DFT results

orthorhombic W3O8 (tungsten oxide) [Cmmm, no. 65] (ε_biax = +1.5% in the (001) plane) was studied in AM05, where its mean atomic volume equals 11.7 Å3/atom.
Within rev-vdW-DF2, PtPdGeSi [Pm] is found to have a calculated VBM–CBM gap of 0.00 eV.
Within MACE-MPA-0 (machine-learned potential), tetragonal LiLaBi2O7 (lithium lanthanum bismuth oxide) [I-4m2, no. 119] is found to have a mean atomic volume of 15.8 Å3/atom.
Within PBE+D3(BJ), InGaBi2 [P-4m2] (remark: doubtful: it includes the strain energy of another functional's geometry) is found to have a ΔHf of 0.09 eV per atom.
Within PBE, TiNiAs [Pnma] is found to have a ΔHf of -0.77 eV per atom.
trigonal Sc2Ge2Te5 [P-3m1, no. 164] was studied in rVV10, where its cell parameter a equals 4.234 Å, its length of lattice vector c equals 17.25 Å, its ρ equals 5.413 g cm⁻³ and its ⟨dNN⟩ equals 2.957 Å.
As measured, NaMgAs (P4/nmm) has a volume of 23.26 Å³/atom (diffraction). Within LAK, tetragonal NaMgAs (sodium magnesium arsenide) [P4/nmm, no. 129] is found to have a mean atomic volume of 23.1 Å3/atom.
Within PBEsol, ZrTiVN3 [P3m1] (-3% biaxial strain in the (11-20) plane) is found to have a DOS near EF (about ±0.2 eV) of 0.497 states/eV per atom, a strain energy per atom of 32.51 meV per atom and an average of the two in-plane principal stresses (tension taken as positive) of -18.21 GPa.
CuAu-ordered Ga2AsP (-4.5% biaxial strain parallel to (001), zero out-of-plane strain) was studied in PBE+D3(BJ), where its average electron effective mass equals 0.33 mₑ.
Within PET-OMAD-S (machine-learned potential), tetragonal Tl6Sb5Bi [P-4m2, no. 115] (at the lattice parameters of In6Sb5Bi) is found to have a B0 of 49 GPa.
Within LDA, monoclinic MnBi2SnO6 (manganese bismuth tin oxide) [Cm, no. 8] is found to have a magnetic moment of 0.46 μB per atom.
A sheet of HfSSe (+2.25% biaxial strain in its plane) was studied in rSCAN, where its average electron effective mass equals 0.47 mₑ.
rhombohedral W4CoAg intermetallic [R-3m, no. 166] (at the lattice parameters of W4CoCu) was studied in PBEsol, where its magnetic moment equals 0.08 μB per atom.
tetragonal MgZn4Se2Te3 [I-4m2, no. 119] was studied in RPBE, where its calculated VBM–CBM gap equals 1.17 eV.
AsSbSTe2 [R3m] (at 4 GPa) was studied in PET-MAD-S 1.6+D3(BJ) (machine-learned potential) (remark: without LO-TO splitting), where its ω_max(Γ) equals 213 cm^-1.
Within PBE, monoclinic CdZnO2 (cadmium zinc oxide) [Cm, no. 8] is found to have a mean atomic volume of 14.6 Å3/atom.
cubic CuWO3 (copper tungsten oxide) [Pm-3m, no. 221] was studied in PBE+U, where its mean atomic volume equals 11.8 Å3/atom.
In experiments on Ir (Fm-3m), the volume is 14.15 Å³/atom (diffraction). face-centered cubic iridium was studied in PBEsol, where its mean atomic volume equals 14.0 Å3/atom.
trigonal Ta3Nb5N8 (tantalum niobium nitride) [P3m1, no. 156] (ε_biax = -1.6% in the (0001) plane) was studied in r2SCAN, where its mean atomic volume equals 10.6 Å3/atom.
hexagonal HfNbN2 (hafnium niobium nitride) [P-6m2, no. 187] was studied in PBE, where its ρ equals 11.12 g cm⁻³, its ⟨dNN⟩ equals 2.231 Å, its cell parameter a equals 3.049 Å, its length of lattice vector c equals 5.552 Å and its ⟨dNN⟩ (Nb site, 6-fold coordination) equals 2.219 Å.
orthorhombic MnFe2Pd3 intermetallic [Pmmm, no. 47] was studied in PBE, where its calculated VBM–CBM gap equals 0.00 eV.
Within LDA, monoclinic ZrHf3O8 (zirconium hafnium oxide) [C2/m, no. 12] (at 6 GPa) is found to have an average electron effective mass of 0.73 mₑ.
orthorhombic Cd3ZnTe2Se2 [Cmm2, no. 35] (+1.5% [010] uniaxial strain, lateral dimensions fixed) was studied in revPBE+D3, where its average electron effective mass equals 0.08 mₑ.
monoclinic WMo7 intermetallic [P2/m, no. 10] was studied in PBE, where its DOS near EF (about ±0.2 eV) equals 0.619 states/eV per atom.